Computed values

evGW0@r2SCAN gives Ti3Ni3PtP4 (titanium nickel platinum phosphide) (space group Cm) a calculated minimum direct band gap of 1.131 eV. HISS gives KRb3Li4Te4 (potassium rubidium lithium telluride) (space group I4mm) a calculated minimum direct band gap of 3.470 eV. BEEF-vdW predicts that ε1-Cu3Ge (space group Pmmn) (+2% biaxial strain in the (001) plane, other dimensions held) has a calculated Eg of 0.00 eV. MS2 gives TaWSe5 (tantalum tungsten selenide) (space group C2/c) (remark: doubtful: it includes the strain energy of another functional's geometry) an enthalpy of formation of -0.09 eV atom⁻¹. r2SCAN meta-GGA predicts that Al5P4As (space group R-3m) has an a-axis length of 3.589 Å, a c of 44.37 Å, a ρ of 3.359 g cm⁻³ and an average nearest-neighbour interatomic distance of 2.519 Å. PET-OMat-S (machine-learned potential) predicts that Sc2Ni2Ge3 (scandium nickel germanide) (space group Cmcm) ((001)-plane biaxial strain: -1.5%, cell clamped out of plane) has a total energy per atom referenced to zero strain of 6.174 meV/atom and a mean in-plane stress σ∥ (positive = tensile) of -4.271 GPa. rev-vdW-DF2 gives GaBiS (gallium bismuth sulfide) (space group C2/m) a density of states N(E) averaged over approximately EF ± 0.2 eV of 0.045 states/eV per atom. In experiments on ZnCN2 (I-42d), the volume is 13.16 Å³/atom (293 K, diffraction). rev-vdW-DF2 predicts that zinc carbodiimide (space group R-3m) has an atomic volume of 10.7 Å³/atom.